[r2SCAN+D3(BJ)] Ta2Se [P4/nmm]: lattice parameter along the a axis = 3.363 Å, c = 9.926 Å, mass per unit volume = 13.04 g/cm3, average nearest-neighbor distance ⟨d_NN⟩ = 2.716 Å, mean nearest-neighbour (NN) distance of tantalum for a coordination number of 13 = 2.988 Å [observed: a = 3.375, c = 9.832 Å]
[DFT-LDA] LiBrF2 [P63/mmc]: theoretical bandgap energy = 0.55 eV
[PET-OMat-S (machine-learned potential)] AgSc2Mg [Fm-3m]: heat of formation = -0.13 eV atom⁻¹
[DFT (PBEsol)] PbSnCu4Se6 [Cm]: lowest ω_opt(Γ) (< 0 if imaginary) = 37.70 cm⁻¹
[DFT-LDA] In2LiPd [Fm-3m]: heat of formation = -0.53 eV atom⁻¹
[DFT-LDA] KLiRbIrH6 [F-43m]: CBM effective mass = 0.45 m_0
[HISS] InGa3As4 [Pmm2], +0.5% biaxial strain in the (010) plane (remark: without LO-TO splitting): highest optical phonon frequency at Γ = 275 cm⁻¹
[PET-OMat-S (machine-learned potential)] ZnNiY2Si2 [Pmm2], at 2.5 GPa: atomic volume = 18.5 A^3/atom
[SevenNet-l3i5 (machine-learned potential)] La3CoSn [Pm-3m], +1.6% biaxial strain in the (111) plane, other dimensions held (remark: without LO-TO splitting): highest optical phonon frequency at Γ = 145 cm⁻¹
[GFN1-xTB (tight binding)] PtS [P42/mmc], sheared by +2.25% between the [110] and [001] axes (remark: doubtful: it relaxed to a cell whose proportions differ from the given one's by over 8%): lowest ω_opt(Γ) (< 0 if imaginary) = 75.83 cm⁻¹
[r2SCAN meta-GGA] IrTa [Pnma]: atomic volume = 16.2 A^3/atom [observed: IrTa (Pmma): volume 15.47 Å³/atom (diffraction)]
[DFT-LDA] Zr3S3SeTe2 [Cm] (remark: doubtful: the gap is so narrow that the bands may be crossed or inverted): theoretical bandgap energy = 0.13 eV